Relaxed structures from a DFT study of Pt on Pb's site in PbSe (Fm-3m)

They can include metastable forms and reference structures, such as a clean host or a free molecule. Learned potentials proposed many of the starting structures, and made any amorphous part.

A periodic cell (Pb63PtSe64, charge +1, atomic moments summing to 0.8 μB), relaxed in r2SCAN+rVV10:
128
Lattice="-12.2813 0 12.2813 0 12.2813 12.2813 -12.2813 12.2813 0" pbc="T T T"
Se -12.248 12.295 2.563
Pb -15.3 12.289 3.04
Pb -6.108 3.086 3.1
Se -3.041 3.078 3.084
Pb -9.174 6.155 3.111
Se -6.113 6.151 3.095
Se -9.189 9.222 3.099
Pb -12.252 9.253 3.078
Pb -9.18 3.087 6.177
Se -6.118 3.078 6.165
Pb -6.117 6.15 6.166
Pb -12.258 6.16 6.178
Se -9.19 6.153 6.175
Se -3.046 6.152 6.163
Pb -15.333 9.22 6.159
Se -12.26 9.238 6.156
Pb -9.183 9.218 6.173
Se -6.119 9.222 6.165
Pb -3.054 9.217 6.166
Pb -18.399 12.293 6.16
Se -15.322 12.292 6.15
Se -9.207 12.293 6.172
Pb -15.332 15.366 6.157
Se -12.26 15.351 6.152
Pb -12.265 12.297 6.271
Se -9.198 3.079 9.244
Pb -15.336 6.148 9.233
Pb -9.185 6.151 9.244
Se -6.122 6.151 9.239
Pb -18.406 9.217 9.235
Se -15.333 9.223 9.231
Pb -12.262 9.198 9.209
Se -9.197 9.225 9.245
Pb -6.117 9.218 9.235
Se -3.051 9.224 9.234
Se -18.425 12.291 9.235
Pb -15.378 12.293 9.23
Se -12.273 12.296 9.211
Pb -9.163 12.294 9.247
Se -6.112 12.291 9.241
Pb -18.407 15.366 9.234
Se -15.332 15.364 9.231
Pb -12.262 15.403 9.208
Se -9.197 15.363 9.243
Pb -15.337 18.438 9.231
Pb -12.26 3.054 9.271
Se -12.263 6.139 9.254
Pb -21.5 12.29 9.276
Pb -3.033 12.289 9.261
Se -12.263 18.45 9.255
Se -12.264 2.553 12.306
Pb -15.307 3.046 12.299
Se -15.321 6.148 12.305
Pb -18.392 6.152 12.31
Se -9.2 6.155 12.316
Pb -12.259 6.262 12.314
Pb -21.48 9.246 12.315
Se -18.415 9.228 12.305
Pb -15.372 9.229 12.303
Se -12.266 9.21 12.309
Pb -9.148 9.236 12.315
Se -6.104 9.232 12.305
Pt -24.534 12.282 12.294
Se -21.648 12.291 12.313
Pb -18.48 12.293 12.294
Se -15.363 12.295 12.299
Pb -12.257 12.317 12.322
Se -9.2 12.295 12.305
Pb -6.042 12.292 12.307
Se -2.95 12.291 12.284
Pb -21.484 15.339 12.315
Se -18.416 15.356 12.304
Pb -15.371 15.368 12.303
Se -12.266 15.401 12.306
Pb -9.149 15.361 12.315
Se -6.101 15.354 12.305
Pb -18.399 18.437 12.311
Se -15.319 18.441 12.304
Pb -12.255 18.361 12.316
Se -9.199 18.435 12.315
Pb -15.311 21.538 12.3
Se -12.263 22.004 12.307
Pb -15.328 6.148 15.378
Se -12.254 6.141 15.369
Pb -18.398 9.218 15.379
Se -15.325 9.224 15.372
Pb -12.255 9.2 15.419
Se -9.191 9.225 15.38
Pb -21.486 12.291 15.357
Se -18.418 12.291 15.362
Pb -15.368 12.294 15.371
Se -12.271 12.294 15.413
Pb -9.156 12.294 15.377
Se -6.107 12.291 15.362
Pb -24.534 15.337 15.354
Se -21.472 15.361 15.378
Pb -18.399 15.364 15.379
Se -15.324 15.362 15.371
Pb -12.253 15.396 15.414
Se -9.191 15.362 15.379
Pb -21.458 18.431 15.391
Se -18.395 18.431 15.377
Pb -15.331 18.435 15.38
Se -12.254 18.446 15.369
Pb -18.391 21.496 15.381
Se -15.323 21.504 15.367
Pb -18.405 12.293 18.444
Se -15.323 12.293 18.439
Pb -12.262 12.299 18.353
Se -18.401 15.361 18.445
Pb -15.336 15.369 18.447
Pb -18.397 18.433 18.448
Se -15.327 18.433 18.445
Se -18.4 21.505 18.447
Se -12.261 9.241 18.463
Se -9.209 12.293 18.451
Pb -21.464 15.368 18.452
Se -12.261 15.351 18.463
Pb -24.538 18.437 18.453
Se -21.47 18.433 18.456
Pb -21.463 21.5 18.459
Pb -18.398 15.365 21.514
Se -15.331 15.359 21.514
Pb -21.464 18.436 21.523
Se -18.403 18.432 21.521
Se -21.478 21.505 21.526
Pb -24.542 21.538 21.551
Se -12.276 12.294 22.025

A periodic cell (Pb26PtSe27, charge +2), relaxed in HSE06 with forces of up to 0.12 eV/Å left:
54
Lattice="9.2109 0 -9.2109 0 9.2109 -9.2109 9.2109 9.2109 0" pbc="T T T"
Pb 12.299 12.297 -18.372
Se 9.22 9.206 -15.877
Se 12.269 12.273 -15.362
Se 15.364 15.365 -15.415
Pb 9.262 6.167 -15.31
Pb 6.159 9.218 -15.316
Pb 12.318 9.225 -15.318
Pb 9.266 12.298 -15.333
Pb 15.391 12.319 -15.306
Pb 12.345 15.359 -15.294
Pb 6.169 6.144 -12.254
Se 9.163 6.158 -12.262
Pb 3.104 9.219 -12.262
Se 6.107 9.196 -12.307
Pb 15.359 9.215 -12.273
Se 9.168 12.228 -12.268
Se 15.312 12.246 -12.316
Pb 6.164 12.294 -12.259
Se 12.215 15.364 -12.269
Pb 9.242 3.081 -12.198
Pb 9.248 9.245 -12.241
Se 12.196 9.202 -12.242
Pb 12.328 12.319 -12.246
Pb 9.241 15.37 -12.223
Se 6.16 6.156 -9.254
Se 15.847 9.189 -9.251
Se 9.19 2.507 -9.223
Pb 6.222 3.08 -9.181
Pb 3.107 6.166 -9.163
Se 12.22 6.179 -9.212
Pb 9.262 6.33 -9.16
Se 2.554 9.204 -9.196
Pb 6.185 9.243 -9.179
Pb 12.326 9.245 -9.186
Se 9.234 9.288 -9.187
Se 6.153 12.223 -9.25
Se 12.214 12.251 -9.21
Pb 9.265 12.408 -9.158
Pb 6.198 15.366 -9.181
Se 9.187 15.843 -9.227
Se 6.153 3.032 -6.202
Se 3.055 6.156 -6.154
Se 9.208 6.184 -6.199
Se 6.188 9.202 -6.222
Se 12.256 9.216 -6.17
Se 9.21 12.254 -6.207
Pb 3.136 3.1 -6.079
Pb 6.18 6.125 -6.101
Pb 9.24 9.248 -6.093
Se 3.006 3.033 -3.059
Se 6.097 6.138 -3.109
Pb 3.109 6.126 -3.034
Se 9.158 9.191 -2.584
Pt 9.205 9.193 -0.019

A periodic cell (Pb26PtSe27, charge +1, net moment 1 μB), relaxed in HSE06:
54
Lattice="9.2109 0 -9.2109 0 9.2109 -9.2109 9.2109 9.2109 0" pbc="T T T"
Pb 12.284 12.31 -18.368
Se 9.214 9.225 -15.888
Pb 9.272 12.307 -15.353
Se 12.266 12.283 -15.368
Se 15.347 15.378 -15.409
Pb 6.186 9.232 -15.331
Pb 12.297 9.235 -15.343
Pb 15.405 12.321 -15.311
Pb 12.34 15.366 -15.301
Se 9.164 6.176 -12.295
Se 6.107 9.213 -12.312
Se 12.203 9.216 -12.258
Se 9.169 12.251 -12.291
Se 15.311 12.266 -12.322
Se 12.224 15.379 -12.287
Pb 9.249 3.105 -12.185
Pb 12.323 6.145 -12.233
Pb 6.185 6.158 -12.241
Pb 3.096 9.236 -12.24
Pb 9.261 9.236 -12.19
Pb 15.399 9.231 -12.237
Pb 6.181 12.304 -12.243
Pb 12.326 12.32 -12.234
Pb 9.248 15.366 -12.197
Se 6.128 6.178 -9.256
Se 6.132 12.25 -9.252
Pt 9.203 0.025 -9.221
Se 9.192 2.787 -9.232
Pb 6.241 3.103 -9.179
Pb 9.262 6.061 -9.163
Pb 3.082 6.167 -9.155
Se 12.225 6.18 -9.226
Se 2.539 9.225 -9.213
Pb 6.233 9.236 -9.168
Se 9.239 9.209 -9.186
Pb 12.287 9.24 -9.187
Se 15.859 9.212 -9.25
Se 12.224 12.27 -9.221
Pb 9.258 12.489 -9.164
Pb 6.227 15.365 -9.177
Se 9.186 15.625 -9.238
Se 6.139 3.053 -6.196
Se 3.05 6.164 -6.163
Se 9.196 6.179 -6.195
Se 6.17 9.217 -6.215
Se 12.258 9.225 -6.17
Se 9.201 12.273 -6.196
Pb 3.127 3.104 -6.088
Pb 6.193 6.145 -6.101
Pb 0.061 6.167 -6.131
Pb 9.239 9.242 -6.14
Se 3.015 3.054 -3.074
Se 6.096 6.157 -3.115
Se 9.169 9.214 -2.566

A periodic cell (Pb26PtSe27), relaxed in HSE06:
54
Lattice="9.2109 0 -9.2109 0 9.2109 -9.2109 9.2109 9.2109 0" pbc="T T T"
Se 9.227 9.211 -15.925
Pb 6.156 9.212 -15.36
Se 12.289 12.27 -15.353
Se 15.356 15.372 -15.371
Pb 6.157 6.131 -12.271
Se 9.198 6.155 -12.317
Pb 3.07 9.213 -12.274
Se 6.132 9.21 -12.287
Pb 6.16 12.297 -12.268
Se 9.201 12.265 -12.314
Pb 12.279 12.301 -12.27
Se 15.34 12.267 -12.297
Se 12.267 15.371 -12.285
Pb 9.219 3.079 -12.199
Pb 9.241 9.212 -12.226
Se 12.224 9.211 -12.247
Pb 9.216 15.348 -12.21
Pb 6.231 3.078 -9.209
Pb 12.214 3.073 -9.208
Se 9.212 3.267 -9.216
Pb 9.214 6.085 -9.216
Se 6.112 6.155 -9.229
Se 12.299 6.153 -9.216
Se 2.507 9.212 -9.208
Pb 6.203 9.211 -9.191
Se 9.216 9.208 -9.212
Pb 12.235 9.211 -9.232
Se 15.916 9.208 -9.232
Se 6.115 12.265 -9.225
Pb 9.223 12.333 -9.206
Se 12.304 12.266 -9.213
Se 9.206 15.154 -9.222
Pb 6.22 15.348 -9.212
Pb 12.207 15.35 -9.212
Se 6.148 3.049 -6.157
Pb 9.223 3.074 -6.215
Pb 6.161 6.125 -6.152
Pb 12.277 6.127 -6.154
Pb 3.024 9.212 -6.195
Se 6.191 9.211 -6.196
Pb 9.195 9.211 -6.192
Se 12.283 9.211 -6.156
Pb 9.219 15.35 -6.222
Pb 3.071 3.085 -6.15
Se 3.075 6.154 -6.145
Se 9.215 6.153 -6.128
Pb 6.162 12.3 -6.149
Se 9.218 12.266 -6.123
Se 3.058 3.049 -3.072
Pb 3.064 6.126 -3.06
Se 6.126 6.152 -3.089
Pb 6.202 9.214 -3.017
Se 9.192 9.208 -2.514
Pt 9.212 9.213 -0.008

A periodic cell (Pb26PtSe27, net moment 2 μB), relaxed in HSE06:
54
Lattice="9.2109 0 -9.2109 0 9.2109 -9.2109 9.2109 9.2109 0" pbc="T T T"
Pb 12.252 12.269 -18.392
Se 9.23 9.212 -15.71
Pb 6.205 9.213 -15.388
Pb 9.248 12.265 -15.392
Se 12.277 12.28 -15.361
Se 15.358 15.359 -15.395
Pb 12.308 15.361 -15.334
Pb 6.154 6.143 -12.278
Pb 12.287 6.147 -12.256
Se 9.181 6.155 -12.289
Se 6.124 9.205 -12.304
Pb 9.201 9.211 -12.314
Se 12.236 9.208 -12.268
Pb 6.158 12.278 -12.273
Se 9.182 12.255 -12.29
Pb 12.291 12.282 -12.254
Se 15.324 12.271 -12.315
Se 12.245 15.359 -12.281
Pb 9.219 3.052 -12.207
Pb 3.043 9.213 -12.227
Pb 9.215 15.369 -12.214
Se 15.633 9.205 -9.254
Se 9.201 2.611 -9.228
Pb 6.221 3.053 -9.211
Pb 3.037 6.167 -9.186
Se 6.14 6.156 -9.247
Pb 9.231 6.172 -9.199
Se 12.249 6.163 -9.216
Se 2.749 9.213 -9.2
Pb 6.091 9.211 -9.229
Se 9.202 9.213 -9.223
Pb 12.383 9.215 -9.185
Se 6.14 12.254 -9.247
Pb 9.236 12.269 -9.193
Se 12.249 12.259 -9.216
Pb 6.213 15.367 -9.215
Se 9.195 15.805 -9.233
Se 6.146 3.056 -6.185
Se 3.065 6.144 -6.151
Pb 0.032 6.168 -6.184
Se 9.211 6.162 -6.179
Se 6.159 9.208 -6.192
Se 12.268 9.213 -6.158
Se 9.213 12.261 -6.178
Pb 3.1 3.072 -6.119
Pb 6.174 6.147 -6.143
Pb 3.089 9.217 -6.128
Pb 9.246 9.216 -6.068
Pb 6.177 12.281 -6.139
Se 3.033 3.056 -3.071
Se 6.113 6.139 -3.104
Pb 6.148 9.21 -3.076
Se 9.174 9.205 -2.765
Pt 9.211 9.209 -0.01

A periodic cell (Pb26PtSe27, charge +2), relaxed in DD-RSH-CAM:
54
Lattice="9.2109 0 -9.2109 0 9.2109 -9.2109 9.2109 9.2109 0" pbc="T T T"
Pb 12.298 12.298 -18.372
Se 9.227 9.208 -15.87
Se 12.272 12.274 -15.359
Se 15.368 15.368 -15.416
Pb 9.262 6.166 -15.312
Pb 6.162 9.217 -15.321
Pb 12.322 9.226 -15.314
Pb 9.265 12.299 -15.335
Pb 15.392 12.317 -15.31
Pb 12.343 15.359 -15.296
Pb 6.166 6.144 -12.257
Se 9.164 6.16 -12.261
Pb 3.099 9.219 -12.26
Se 6.108 9.197 -12.304
Pb 9.244 9.243 -12.254
Pb 15.352 9.215 -12.28
Se 9.169 12.228 -12.266
Se 15.313 12.246 -12.315
Pb 6.161 12.292 -12.261
Se 12.215 15.367 -12.265
Pb 9.238 3.081 -12.199
Se 12.195 9.201 -12.239
Pb 12.324 12.317 -12.244
Pb 9.237 15.368 -12.225
Se 6.16 6.157 -9.254
Se 15.843 9.19 -9.254
Se 9.194 2.506 -9.221
Pb 6.221 3.079 -9.185
Pb 3.105 6.164 -9.163
Se 12.222 6.18 -9.209
Pb 9.26 6.328 -9.162
Se 2.561 9.206 -9.189
Pb 6.172 9.241 -9.182
Pb 12.34 9.244 -9.187
Se 9.234 9.287 -9.187
Se 6.155 12.223 -9.249
Se 12.216 12.25 -9.207
Pb 9.26 12.418 -9.162
Pb 6.197 15.363 -9.185
Se 9.189 15.842 -9.226
Se 6.156 3.029 -6.202
Se 3.057 6.158 -6.152
Se 9.211 6.186 -6.197
Se 6.191 9.201 -6.221
Se 12.255 9.217 -6.171
Se 9.213 12.253 -6.204
Pb 3.134 3.099 -6.082
Pb 6.18 6.124 -6.104
Pb 9.239 9.247 -6.079
Se 3.007 3.031 -3.056
Se 6.098 6.139 -3.108
Pb 3.105 6.125 -3.034
Se 9.155 9.193 -2.587
Pt 9.206 9.194 -0.016

A periodic cell (Pb26PtSe27, charge +1, net moment 1 μB), relaxed in DD-RSH-CAM:
54
Lattice="9.2109 0 -9.2109 0 9.2109 -9.2109 9.2109 9.2109 0" pbc="T T T"
Pb 12.283 12.31 -18.369
Se 9.219 9.226 -15.885
Pb 9.271 12.308 -15.354
Se 12.27 12.283 -15.365
Se 15.351 15.381 -15.408
Pb 6.187 9.232 -15.334
Pb 12.302 9.235 -15.339
Pb 15.405 12.32 -15.315
Pb 12.338 15.367 -15.304
Se 9.166 6.177 -12.294
Se 6.108 9.213 -12.311
Se 12.205 9.217 -12.256
Se 9.17 12.252 -12.289
Se 15.313 12.266 -12.32
Se 12.225 15.382 -12.284
Pb 9.246 3.104 -12.188
Pb 12.32 6.144 -12.235
Pb 6.182 6.158 -12.245
Pb 3.092 9.235 -12.24
Pb 9.256 9.234 -12.2
Pb 15.391 9.23 -12.245
Pb 6.178 12.303 -12.246
Pb 12.323 12.32 -12.235
Pb 9.245 15.366 -12.2
Se 6.129 6.179 -9.254
Se 15.855 9.213 -9.25
Se 6.133 12.25 -9.25
Pt 9.204 0.026 -9.22
Se 9.194 2.803 -9.23
Pb 6.238 3.102 -9.182
Pb 9.259 6.063 -9.166
Pb 3.079 6.167 -9.156
Se 12.228 6.181 -9.224
Se 2.544 9.226 -9.209
Pb 6.222 9.235 -9.172
Se 9.238 9.21 -9.187
Pb 12.301 9.239 -9.189
Se 12.229 12.27 -9.218
Pb 9.255 12.48 -9.166
Pb 6.224 15.364 -9.181
Se 9.188 15.614 -9.236
Se 6.143 3.051 -6.195
Se 3.052 6.165 -6.16
Se 9.198 6.18 -6.191
Se 6.173 9.217 -6.213
Se 12.259 9.225 -6.169
Se 9.204 12.273 -6.192
Pb 3.125 3.103 -6.09
Pb 6.191 6.144 -6.104
Pb 0.059 6.167 -6.133
Pb 9.237 9.242 -6.127
Se 3.017 3.051 -3.071
Se 6.097 6.159 -3.113
Se 9.168 9.215 -2.568

A periodic cell (Pb26PtSe27), relaxed in DD-RSH-CAM:
54
Lattice="9.2109 0 -9.2109 0 9.2109 -9.2109 9.2109 9.2109 0" pbc="T T T"
Se 9.229 9.212 -15.918
Pb 6.157 9.212 -15.361
Se 12.29 12.27 -15.352
Se 15.356 15.373 -15.37
Pb 6.156 6.131 -12.272
Se 9.198 6.153 -12.318
Pb 3.068 9.212 -12.274
Se 6.133 9.21 -12.286
Pb 6.159 12.297 -12.269
Se 9.202 12.267 -12.315
Pb 12.278 12.3 -12.27
Se 15.34 12.267 -12.298
Se 12.268 15.373 -12.285
Pb 9.218 3.079 -12.2
Pb 9.239 9.212 -12.238
Se 12.225 9.211 -12.247
Pb 9.216 15.348 -12.212
Pb 6.229 3.078 -9.21
Pb 12.215 3.073 -9.208
Se 9.212 3.258 -9.216
Pb 9.214 6.091 -9.216
Se 6.111 6.154 -9.229
Se 12.3 6.152 -9.216
Se 2.514 9.212 -9.206
Pb 6.191 9.211 -9.192
Se 9.216 9.209 -9.213
Pb 12.248 9.211 -9.232
Se 15.909 9.208 -9.233
Se 6.114 12.266 -9.225
Pb 9.223 12.328 -9.206
Se 12.305 12.267 -9.213
Se 9.205 15.162 -9.223
Pb 6.218 15.348 -9.212
Pb 12.208 15.35 -9.212
Se 6.148 3.048 -6.157
Pb 9.223 3.074 -6.213
Pb 6.16 6.125 -6.152
Pb 12.278 6.127 -6.153
Pb 3.031 9.212 -6.189
Se 6.191 9.211 -6.195
Pb 9.197 9.211 -6.18
Se 12.282 9.211 -6.157
Pb 9.219 15.35 -6.221
Pb 3.071 3.084 -6.149
Se 3.076 6.154 -6.144
Se 9.215 6.152 -6.127
Pb 6.162 12.3 -6.149
Se 9.218 12.268 -6.121
Se 3.059 3.048 -3.072
Pb 3.064 6.126 -3.06
Se 6.125 6.153 -3.09
Pb 6.194 9.214 -3.024
Se 9.19 9.208 -2.521
Pt 9.212 9.213 -0.008

A periodic cell (Pb26PtSe27, net moment 2 μB), relaxed in DD-RSH-CAM:
54
Lattice="9.2109 0 -9.2109 0 9.2109 -9.2109 9.2109 9.2109 0" pbc="T T T"
Pb 12.253 12.269 -18.393
Se 9.231 9.212 -15.685
Pb 6.204 9.213 -15.388
Pb 9.248 12.266 -15.39
Se 12.279 12.28 -15.359
Se 15.359 15.359 -15.394
Pb 12.308 15.362 -15.334
Pb 6.152 6.143 -12.28
Pb 12.286 6.146 -12.257
Se 9.182 6.154 -12.288
Se 6.123 9.205 -12.306
Pb 9.2 9.211 -12.319
Se 12.237 9.208 -12.268
Pb 6.156 12.278 -12.275
Se 9.183 12.255 -12.288
Pb 12.29 12.282 -12.254
Se 15.325 12.27 -12.314
Se 12.245 15.36 -12.28
Pb 9.218 3.052 -12.21
Pb 3.042 9.213 -12.228
Pb 9.214 15.369 -12.217
Se 15.614 9.206 -9.253
Se 9.203 2.633 -9.227
Pb 6.218 3.053 -9.213
Pb 3.038 6.167 -9.187
Se 6.141 6.155 -9.246
Pb 9.23 6.164 -9.2
Se 12.25 6.162 -9.215
Se 2.77 9.213 -9.199
Pb 6.089 9.211 -9.23
Se 9.203 9.213 -9.223
Pb 12.381 9.215 -9.185
Se 6.141 12.255 -9.246
Pb 9.235 12.278 -9.194
Se 12.25 12.261 -9.214
Pb 6.21 15.367 -9.216
Se 9.196 15.783 -9.232
Se 6.148 3.056 -6.184
Pb 0.032 6.168 -6.183
Se 9.213 6.161 -6.178
Se 6.16 9.208 -6.191
Se 12.271 9.213 -6.155
Se 9.214 12.262 -6.178
Pb 3.1 3.072 -6.119
Se 3.066 6.145 -6.15
Pb 6.173 6.146 -6.144
Pb 3.09 9.217 -6.127
Pb 9.245 9.216 -6.067
Pb 6.176 12.281 -6.14
Se 3.034 3.056 -3.069
Se 6.114 6.14 -3.103
Pb 6.146 9.21 -3.078
Se 9.175 9.205 -2.788
Pt 9.212 9.21 -0.009

A periodic cell (Pb26PtSe27, charge +1, atomic moments summing to 0.7 μB), relaxed in r2SCAN+rVV10:
54
Lattice="9.2109 0 -9.2109 0 9.2109 -9.2109 9.2109 9.2109 0" pbc="T T T"
Pb 12.298 12.263 -18.366
Se 9.219 9.201 -15.874
Se 12.271 12.257 -15.364
Se 15.351 15.364 -15.405
Pb 6.183 9.194 -15.332
Pb 9.271 12.263 -15.337
Pb 12.336 15.323 -15.301
Se 9.168 6.158 -12.294
Se 6.111 9.201 -12.309
Se 12.212 9.2 -12.261
Se 9.167 12.236 -12.291
Se 15.313 12.254 -12.319
Se 12.229 15.364 -12.284
Pb 9.245 3.059 -12.199
Pb 6.173 6.12 -12.25
Pb 3.094 9.191 -12.245
Pb 9.256 9.188 -12.209
Pb 6.178 12.27 -12.248
Pb 12.321 12.283 -12.234
Pb 9.243 15.318 -12.2
Se 6.129 6.16 -9.252
Se 6.132 12.234 -9.252
Se 9.198 2.803 -9.227
Pb 6.226 3.061 -9.18
Pb 9.252 5.944 -9.169
Pb 3.071 6.117 -9.162
Se 12.231 6.152 -9.22
Se 2.554 9.202 -9.211
Pb 6.214 9.187 -9.172
Se 9.236 9.209 -9.189
Pb 12.306 9.187 -9.191
Se 15.845 9.198 -9.246
Se 12.238 12.242 -9.218
Pb 9.262 12.375 -9.162
Pb 6.226 15.319 -9.185
Se 9.187 15.62 -9.238
Pt 9.204 18.398 -9.22
Se 6.142 3.036 -6.194
Se 3.055 6.139 -6.158
Se 9.203 6.149 -6.189
Se 6.168 9.199 -6.207
Se 12.258 9.197 -6.17
Se 9.204 12.244 -6.181
Pb 3.127 3.063 -6.092
Pb 0.056 6.119 -6.144
Pb 6.189 6.106 -6.106
Pb 3.095 9.194 -6.124
Pb 9.235 9.185 -6.122
Pb 6.192 12.283 -6.102
Se 3.018 3.036 -3.071
Se 6.099 6.146 -3.112
Pb 3.109 6.107 -3.029
Pb 6.176 9.194 -3.038
Se 9.171 9.195 -2.578
